DFT results

Rb2PdC2 (space group #164), constrained to the K2PdC2 lattice by DFT (LDA) => bulk modulus B 58 GPa
Pd4GeTi (space group #187) by SevenNet-l3i5 (machine-learned potential) => bulk modulus B 154 GPa
CdMnTe2 (space group #156) by SevenNet-0 (machine-learned potential) (remark: not the ground state) => bulk modulus B 35 GPa [measured: Cd0.5Mn0.5Te (alloy, zincblende, F-43m): bulk modulus 40 GPa (ultrasonic)]
Sc6Y2CN (space group #225) by DFT-PBE => bulk modulus B 75 GPa
FeCoNi (space group #156) by PET-OMat-S (machine-learned potential) => bulk modulus B 168 GPa [measured: FeCoNi (alloy, Fm-3m): bulk modulus 177 GPa (from single-crystal sound velocities)]
LiNd2AgBi4 (space group #115) by PET-OMat-S (machine-learned potential) => bulk modulus B 49 GPa
Ga8P3As2Sb3 (space group #6) by SevenNet-0 (machine-learned potential) => bulk modulus B 53 GPa
HfZr4N5 (space group #12) by SevenNet-l3i5 (machine-learned potential) => bulk modulus B 244 GPa